Simulation summary

Task: estimate the N12 result for tetragonal AlCu4 [I4/m, No. 87].
Answer: calculated band gap 0.00 eV

Q: What does hybrid DFT (HSE06) give for ZrNiSi [P63mc]?
A: The calculated band gap is 0.00 eV.

Task: estimate the OFR2 result for monoclinic Co2PtCuO4 [P2/m, No. 10].
Answer: calculated band gap 0.00 eV

Q: What does HISS give for the tetragonal AgCa5(110) surface [P4/mmm, No. 123] (8.0 Å thick)?
A: The calculated band gap is 0.00 eV.

Task: estimate the PBEsol+SOC result for UAg2Tl2Se4 [C2/m].
Answer: calculated band gap 0.00 eV

Q: What does hybrid DFT (HSE06) give for monoclinic Hg4BeTe5 [Cm, No. 8]?
A: The calculated band gap is 0.50 eV.

Task: estimate the hybrid DFT (HSE06) result for monoclinic Sn2Te5 [C2/m, No. 12].
Answer: calculated band gap 0.94 eV

Q: What does hybrid DFT (HSE06) give for monoclinic In3CuAgAu [C2/m, No. 12]?
A: The calculated band gap is 0.00 eV.

Task: estimate the hybrid DFT (HSE06) result for the rhombohedral AcKSeTe(11-20) surface [R3m, No. 160] (4.6 Å thick).
Answer: calculated band gap 3.16 eV

Task: estimate the rev-vdW-DF2 result for a freestanding sheet of bulk Janus 2H-MoSSe (thickness of 3 layers).
Answer: calculated band gap 0.26 eV
In experiments on MoSSe (P3m1), the band gap is 1.96 eV (film, 1 layer, 13 K, scanning tunnelling spectroscopy).

Task: estimate the HSEsol result for orthorhombic CuNi [Pnma, No. 62].
Answer: calculated band gap 0.00 eV

Task: estimate the HSEsol+SOC result for monoclinic ordered Ir2Si0.25Ge0.75 [Pm, No. 6].
Answer: calculated band gap 0.00 eV